Calculated properties

[evGW@r2SCAN] TiRhAs in F-43m, +2% uniaxial strain along [111], other dimensions held: calculated minimum direct energy gap = 1.745 eV
[DFT-HSE06] copper scandium oxide in Pna21, on the lattice of CuGaO2: calculated minimum direct energy gap = 2.894 eV; vs measured: unstrained CuScO2 (3-layer polytype, R-3m): optical gap = 3.88 eV (powder, UV-vis absorption spectra)
[DFT-r2SCAN] potassium niobium oxide in Amm2: calculated minimum direct energy gap = 3.371 eV
[DD-r2SCANH+SOC] SrPbF6 in R-3: calculated minimum direct energy gap = 10.06 eV
[DD-r2SCANH] ordered Cs0.5Rb0.5AuO2 in Amm2, at 3 GPa: calculated minimum direct energy gap = 5.097 eV
[DFT-PBEsol] NaRa2O6Br in Fm-3m, -0.5% biaxial strain in the (001) plane: calculated minimum direct energy gap = 0.772 eV
[DFT-r2SCAN] PbSi4C5 in R3m: calculated minimum direct energy gap = 1.310 eV
[DFT-HSE06] Al2BiSbO8 in Cmmm: calculated minimum direct energy gap = 2.104 eV
[r2SCAN+SOC] ordered K3Au2Br0.5Cl0.5 in I4/mmm: calculated minimum direct energy gap = 0.946 eV
[DFT-HSE06] InAl2NAs2 in Imm2: calculated minimum direct energy gap = 0.825 eV
[r2SCAN+D3(BJ)] SrCdAsI in R-3m, +2% biaxial strain in the (0001) plane, other dimensions held: calculated minimum direct energy gap = 0.909 eV
[r2SCAN50] lead sesquioxide in P21/c, at 16 GPa: calculated minimum direct energy gap = 4.556 eV
[DFT-r2SCAN] thallium niobate in R3m: calculated minimum direct energy gap = 1.897 eV
[DFT-HSE06] FrAlO2 in Fd-3m: calculated minimum direct energy gap = 5.655 eV, Hill shear modulus = 52.72 GPa, E_Hill = 134.6 GPa, Poisson's ratio (Voigt–Reuss–Hill average) = 0.276, longitudinal sound speed in the polycrystalline material = 5.002 km/s, S-wave velocity of the polycrystalline material = 2.781 km/s
[HISS+SOC] TlCdRhCl6 in P312: calculated minimum direct energy gap = 4.016 eV, directionally averaged hole effective mass (harmonic mean) = 3.343 m_e, Hill shear modulus = 8.29 GPa, E_Hill = 22.02 GPa, elastic stiffness constant C11 = 44.09 GPa, elastic stiffness constant C12 = 23.44 GPa
[r2SCAN+rVV10] manganese metasilicate in R-3, +0.8% biaxial strain in the (0001) plane: calculated minimum direct energy gap = 3.616 eV
[PBEsol0] AuBO2 in C2/c: calculated minimum direct energy gap = 3.801 eV
[PBE0] α-BiBO in C2: calculated minimum direct energy gap = 6.580 eV
[DFT-r2SCAN] ordered Sc0.2In0.4Ga0.4N in Imm2: calculated minimum direct energy gap = 1.237 eV
[GW (G0W0@r2SCAN)] K4NiP2S8 in P-1: calculated minimum direct energy gap = 2.961 eV
[PBE0] InSbS3 in Cmc21, -1.2% uniaxial strain along [010]: calculated minimum direct energy gap = 2.294 eV
[r2SCAN+SOC] In2GaTeSe2 in P3m1, -1.6% uniaxial strain along [11-20]: calculated minimum direct energy gap = 0.159 eV
[ωB97X] HfOSe in P4/nmm, on the lattice of HfOS: calculated minimum direct energy gap = 5.756 eV
[DFT-PBEsol] RuBiSe in P21/c: calculated minimum direct energy gap = 0.503 eV
[DFT-HSE06] ordered Cd2Sn0.5Ge0.5O4 in C2/m, +1.5% biaxial strain in the (010) plane: calculated minimum direct energy gap = 1.873 eV, energy difference ΔE with respect to the unstrained lattice = 4.032 meV atom⁻¹, half-trace of the in-plane stress tensor (compression negative) = 3.240 GPa
[HISS] ordered GaP0.75Sb0.25 in I-42m, on the lattice of In4P3Sb: calculated minimum direct energy gap = 0.475 eV
[DFT-HSE06] Cu4TiTe4 in I-42m: calculated minimum direct energy gap = 1.843 eV
[DFT-r2SCAN] yttrium scandate in Imma: calculated minimum direct energy gap = 4.198 eV
[DFT-r2SCAN] KCd2InSe4 in I-42m, +3% biaxial strain in the (001) plane: calculated minimum direct energy gap = 0.790 eV
[DFT-PBEsol] Li2HgGeS2Se2 in C2: calculated minimum direct energy gap = 1.297 eV
[DFT-HSE06] Na2CaSnSTe3 in Cm, +2% biaxial strain in the (100) plane: calculated minimum direct energy gap = 1.877 eV
[M05-2X] CrVO4-type InPO4 in Cmcm: calculated minimum direct energy gap = 8.524 eV